DFT results

Q: What does DFT-r2SCAN give for Ba8HfO24Sn7 in No. 166?
A: The electron effective mass for density of states calculations is 0.28 m0, the m*_e along the lightest axis is 0.23 m0, the m*_e along the heaviest axis is 0.49 m0, the energy separation to the next conduction band at the CBM is 1.17 eV, the valence-band DOS effective mass is 6.43 m0 and the minimum eigenvalue of the hole effective-mass tensor is 2.12 m0.

Q: What does r2SCAN, of the electrons alone, at long wavelengths give for GeN2Te2Th2 in No. 166?
A: The refractive index anisotropy (Δn) is 0.051 and the refractive index is 3.559.

Q: What does DFT-r2SCAN give for NaNdTiO4 in P4/nmm?
A: The formation energy from the elements is -3.22 eV/atom.

Task: estimate the r2SCAN with spin-orbit coupling result for AsCdK in No. 129.
Answer: E_inv (r2SCAN, negative for inverted bands) 0.58 eV

Task: estimate the DFT-HSE06 result for cubic Ag2O in Pn-3m.
Answer: formation energy from the elements -0.06 eV/atom
When it is measured, the formation enthalpy is -31 kJ/mol (298 K, Kubaschewski thermochemical tables).

Q: What does PBEsol, Reuss's bound at 300 K give for xenotime O4PY?
A: The B_R (300 K, PBEsol) is 134.9 GPa.
As measured, O4PY (I41/amd) has a bulk modulus of 149 GPa (zircon, 300 K, synchrotron powder XRD).

Q: What does r2SCAN, from the optical spectrum give for GeLiSb in No. 216?
A: The ω_p,intra is 3.28 eV.

Task: estimate the DFT-r2SCAN result for Hg2Na2Tl3Tm in No. 63 (remark: 4f levels left out).
Answer: theoretical E_gap 0.00 eV